Simulation summary

LiGaSi2Se6 (Cc) was studied in HSEsol (remark: without LO-TO splitting), where its top zone-centre optical mode equals 500 1/cm.
Within r2SCAN, Bi6TeO12 (R-3) is found to have a ρ_calc of 8.80 g cm⁻³, an energy relative to competing phases of 13 meV/atom and a cohesive energy of the solid of 3.89 eV atom⁻¹.
Within r2SCAN, a (001) slab of platinum copper germanide (Pt4Cu3Ge) (I4/mmm) is found to have a specific surface energy of 1.6 J/m².
the Cu-Al compound Cu2Al (Cmcm) was studied in r2SCAN, where its theoretical bandgap equals 0.0 eV.
Within r2SCAN, platinum gallium arsenide (Pt8Ga2As) (P4/mmm) is found to have a ρ_calc of 17.34 g cm⁻³, an energy relative to competing phases of 19 meV/atom, a cohesive energy of the solid of 5.30 eV atom⁻¹ and a N(EF) of 0.48 per eV per atom.
C6ON4 (P21/c) was studied in HSE06+D3, where its V/N equals 15 Å³/atom. Measurements on it find a volume of 14.86 Å³/atom (100 K, diffraction).
Within r2SCAN, the Hf-W-Re compound Hf2W3Re2 (I4/mmm) is found to have a ρ_calc of 18.11 g cm⁻³, an energy relative to competing phases of 115 meV/atom, a cohesive energy of the solid of 7.55 eV atom⁻¹ and a N(EF) of 0.40 per eV per atom.
The (10-1) surface of La3Cu2 (C2/m) was studied in r2SCAN, where its specific surface energy equals 0.8 J/m².
the La-Ag-Cd compound La2Ag5Cd5 (Pmmm) was studied in r2SCAN, where its r2SCAN London penetration depth λL in the clean limit, including any SOC correction equals 54 nm, its coherence length ξ of the defect-free superconductor from r2SCAN, with any correction for spin-orbit interaction equals 978 nm, its r2SCAN λ⟨ω²⟩ with spin-orbit correction where applied equals 42 meV² and its logarithmic average phonon frequency ω_log in r2SCAN, including any spin-orbit correction equals 7.8 meV.
La2Hf2O7 pyrochlore was studied in r2SCAN+rVV10, where its mean linear thermal expansion coefficient at 300 K within the full quasi-harmonic approximation (r2SCAN) equals 8.6 ×10⁻⁶ K⁻¹ and its degree of cancellation of the positive thermal expansivity contribution by negative-γ phonon modes at T = 300 K (r2SCAN meta-GGA) equals 0.00 %. When it is measured, the linear thermal expansion coefficient is 8.76 10⁻⁶/K.
The (010) surface of Hf2CuGe4 (Cmcm) was studied in r2SCAN, where its WF equals 4.3 eV.
Within r2SCAN, CuAlSeS (Cc) is found to have a r2SCAN Boltzmann-transport lattice thermal conductivity κl along the best-conducting direction at 300 K of 6.46 W/m-K.
ytterbium copper tungsten oxide (YbCuW2O8) (P2/c) was studied in HSE06, where its V/N equals 12 Å³/atom. As measured, it has a volume of 12.07 Å³/atom (diffraction).
cadmium zinc tin antimonide (CdZnSn2Sb4) (I-4) was studied in HSE06, where its theoretical bandgap equals 0.4 eV.
nickel germanide (Ni19Ge12) (C2) was studied in r2SCAN, for the best-conducting or the mean polarisation (remark: above a zero of ε1 at 2.64 eV that is too damped to count), where its lowest plasmon excitation energy (polarization-averaged or polarized along the best-conducting direction) equals 18.11 eV.
Ta4CN (C2/m) was studied in r2SCAN, where its ΔEf equals -0.8 eV atom⁻¹.
Within r2SCAN, lead dysprosium telluride (PbDy2Te4) (P2/m) is found to have a ΔEf of -1.3 eV atom⁻¹.
Within r2SCAN, In5Se5Br (Pmn21) is found to have a magnetic moment per atom of 0.0 Bohr magnetons per atom.
Within r2SCAN+U, indium gallium titanium oxide (In3GaTi2O10) (P21) is found to have a ΔEf of -2.5 eV atom⁻¹.
the Th-Hg compound ThHg6 (R-3) was studied in r2SCAN, where its V/N equals 25 Å³/atom.
Zn2Ge2AsP3 (C2) was studied in strained cells' stresses (r2SCAN), where its P-wave modulus (AMSET input) equals 150 GPa.
Within r2SCAN, ThPt2 (I4/mmm) is found to have a ρ_calc of 16.35 g cm⁻³, an energy relative to competing phases of -63 meV/atom, a cohesive energy of the solid of 7.09 eV atom⁻¹ and a N(EF) of 0.29 per eV per atom.
ErIrGe (Pnma) was studied in r2SCAN, where its upshift of the highest-wavenumber Raman line at 1% compressive linear strain equals 11.5 1/cm.
The (110) surface of MgAl (P4/mmm) was studied in r2SCAN+rVV10, where its WF equals 3.9 eV.
Ag2ZnSiS4 (Pc) was studied in r2SCAN, where its compression modulus equals 67 GPa.
Within r2SCAN, Zn4Te3Se (R3m) is found to have a shear modulus μ of 26 GPa and a modulus of elasticity in tension of 67 GPa.
Within derived from Berry phases for the Born charges (r2SCAN+U), titanium vanadium oxide (Ti2V4O9) (P-3c1) is found to have a maximum principal value of the vanadium Born effective charge tensor of 4.96 e.
Within strained cells' levels (r2SCAN, without spin-orbit coupling), Pb2Sb2Te4S (P-3m1) is found to have an electron deformation potential of 3.6 eV.
triclinic RhBi2 was studied in r2SCAN+D4, where its E_exf per unit area equals 32.0 meV/Å² and its exfoliation energy excluding the vdW contribution equals 14.9 meV/Å².
zirconium chloride (ZrCl2) (P63/mmc) was studied in HSE06+D3, where its theoretical direct gap Eg^dir equals 2.11 eV, its theoretical band gap including spin-orbit coupling equals 1.31 eV, its ρ_calc equals 4.40 g cm⁻³ and its energy relative to competing phases equals -110 meV/atom.
Within anisotropic Eliashberg theory in r2SCAN, the Ca-Mg-Al compound CaMgAl4 (F-43m) is found to have a r2SCAN superconducting critical temperature from the anisotropic Eliashberg equations of 1.9 K.
Cu2BeSiTe4 (I-42m) was studied in HSE06, where its theoretical direct gap Eg^dir equals 1.06 eV and its theoretical band gap including spin-orbit coupling equals 0.60 eV.